Simulation summary

PET-MAD-S 1.6 (machine-learned potential) run on ordered Cd₀.₅Zn₀.₅Se (#115) finished: volume = 26 Å3/atom
GGA-PBEsol run on WAlCO (#156) finished: min. optical phonon freq. at Γ (imag. as negative) = 112.6 cm-1
GW (G₀W₀@PBEsol) run on 2H-SiC (P63mc), +0.8% biaxial strain in the (11-20) plane finished: computed direct band gap = 4.976 eV; vs observed: unstrained SiC (3C, F-43m): smallest direct gap 6.0 eV (298 K)
PET-OMat-S (machine-learned potential) run on half-Heusler SnAuSc, at 0.5 GPa finished: mean κ_lat (T = 300 K) = 8.242 W/(m·K), orientation-averaged phonon thermal conductivity at 300 K for isotopically pure material = 8.302 W/(m·K); vs observed: SnAuSc (F-43m) at ambient pressure: thermal conductivity 11 W/(m K) (polycrystal, 295 K, less the electrons' part, flash diffusivity with Dulong-Petit heat capacity)
PET-OMat-S (machine-learned potential) run on AlAgRuNb (#119) finished: single-crystal elastic constant C11 = 171.1 GPa, single-crystal elastic constant C12 = 220.0 GPa, single-crystal elastic constant C13 = 126.0 GPa, single-crystal elastic constant C33 = 192.6 GPa, single-crystal elastic constant C44 = 42.47 GPa
GGA-PBEsol run on Ag₂Pt (#164), on the lattice of PtCu2 finished: density of electronic states g(E) within roughly 0.2 eV on either side of the Fermi level = 0.285 states/eV per atom, mean Fermi velocity ⟨v_F⟩ = 10.65 10⁵ m/s, polarization-averaged intraband plasma energy = 8.225 eV, Drude ħω_p (ab-plane component) = 8.560 eV, c-axis Drude plasma frequency = 7.509 eV, ⟨ρλ⟩ (orientational average) = 7.905 10⁻¹⁶ Ω m²
HSE06 run on antifluorite lithium sulphide (#225), at 3 GPa finished: computed direct band gap = 5.833 eV
GGA-PBEsol run on rutile stannic oxide, -3% biaxial strain in the (001) plane finished: B_0 = 231 GPa; vs observed: unstrained SnO2 (rutile, P42/mnm): bulk modulus 212.3 GPa
PET-OMAD-S (machine-learned potential) run on alpha-Ta2C (P-3m1) finished: single-crystal elastic constant C44 = 91.03 GPa, Poisson's ratio ν_H in the Hill approximation = 0.296, longitudinal wave velocity of the polycrystalline aggregate = 4.987 km/s, v_t (polycrystal) = 2.687 km/s, θ_D^el = 374.2 K
r²SCAN run on B2 RuAl (Pm-3m) finished: B_0 = 222 GPa; vs observed: bulk modulus 208 GPa (polycrystal, experimental column of Table 8)
EAM (force field) run on PtTa₂W (#123) (remark: doubtful: it relaxed to a cell whose proportions differ from the given one's by over 8%) finished: shear modulus (VRH average) = 70.52 GPa, isotropic Young's modulus in the Voigt–Reuss–Hill (VRH) scheme = 190.0 GPa, single-crystal elastic constant C11 = 334.3 GPa, single-crystal elastic constant C12 = 131.2 GPa, single-crystal elastic constant C13 = 170.1 GPa, single-crystal elastic constant C33 = 254.1 GPa
PET-OMAD-S (machine-learned potential) run on CsCl-type CsI (Pm-3m) finished: shear modulus (VRH average) = 8.13 GPa, isotropic Young's modulus in the Voigt–Reuss–Hill (VRH) scheme = 19.92 GPa, single-crystal elastic constant C11 = 25.15 GPa, single-crystal elastic constant C12 = 5.59 GPa, single-crystal elastic constant C44 = 7.18 GPa, largest normal-mode wavenumber at the simulation cell's Brillouin-zone center = 66.22 cm-1; vs observed: shear modulus 7.3 GPa (CsCl type), Young's modulus 18 GPa, C11 24.6 GPa (300 K), C12 6.61 GPa (CsCl type, single crystal, 298 K, adiabatic), C44 6.2 GPa (single crystal, 298 K, adiabatic)
GGA-PBEsol run on Heusler HfNi2Al (Fm-3m) finished: theoretical density = 9.846 g/cm^3, average distance from each atom to its closest neighbor = 2.605 Å, cell parameter a = 6.017 Å, average Ni-site bond length (8 nearest neighbors) = 2.605 Å; vs observed: a = 6.08 Å
GFN1-xTB (tight binding) run on fluorite-type cobalt disilicide (remark: without LO-TO splitting) finished: top zone-centre optical mode = 336 cm-1
PET-OMat-S (machine-learned potential) run on beryllium carbide (Be₂C) (#225), +1.5% biaxial strain in the (001) plane finished: strain energy = 5.444 meV per atom, ⟨σ_∥⟩ (tension positive) = 8.299 GPa
GGA-PBE run on α-ThSi2-type lanthanum disilicide finished: computed bandgap energy = 0.0 eV; vs observed: band gap 0 eV (a metal, no gap)